We ran LDA (VWN) on IrPd3 in #221 and found that its near-Fermi-level density of states (DOS, window half-width ≈ 0.4 eV) is 1.429 states/eV per atom. We ran LDA on rock-salt lutetium monosulfide and found that its volume is 18.3 Å^3/atom. In the lab, LuS (Fm-3m) shows a volume of 18.85 Å³/atom (diffraction). We ran PBEsol on CrB-type nickel monoboride (biaxially strained by -3.6% in the (100) plane, cell otherwise fixed) and found that its electron-phonon interaction constant lambda is 0.171 and its electronic mean free path ℓ at 300 K is 16.42 nm. We ran GW (G0W0@PBE) on K2S in Fm-3m and found that its computed minimum direct energy gap is 4.261 eV.